* kotulskite (PdTe): optB88-vdW volume 22.8 Å³ per atom [experimental value: volume = 21.17 Å³/atom (diffraction)]
* AgInSn (R3m): PET-MAD-S 1.6 (machine-learned potential) (remark: without LO-TO splitting) highest zone-center phonon frequency 114 cm⁻¹
* Li3Ga2 (R-3m): DFT-PBEsol resistivity from phonons at 300 K (in the basal plane) 10.51 μΩ cm, resistivity from phonons at 300 K (along c) 14.64 μΩ cm, electron-phonon coupling constant λ 0.343, electrons' mean free path at 300 K 13.37 nm
* NiAs-type SnCu, +2.4% biaxial (0001) strain at constant perpendicular cell length: PBE+D3(BJ)+SOC computed band gap 0.00 eV
* BaS3 (P-421m), -1% biaxial strain in the (110) plane: DFT-PBEsol shear modulus (Hill average) 27.18 GPa, Young's modulus (Hill average) 67.73 GPa, energy relative to the unstrained cell 1.547 meV/atom, mean in-plane stress, positive in tension -1.004 GPa, Poisson's ratio (Hill average) 0.246
* ordered SrTe0.25S0.75 (Pm-3m): HSE06+D3(BJ) (remark: doubtful: it includes the strain energy of another functional's geometry) energy of mixing from SrS and SrTe in the Fm-3m structure 89.98 meV/atom
* InP, [001] axis strained uniaxially by -0.75%: DFT (LDA) energy relative to the unstrained cell 0.271 meV/atom, uniaxial stress, positive in tension -0.446 GPa
* InBN2 (P-4m2): DFT-PBEsol mean electron effective mass 0.16 electron masses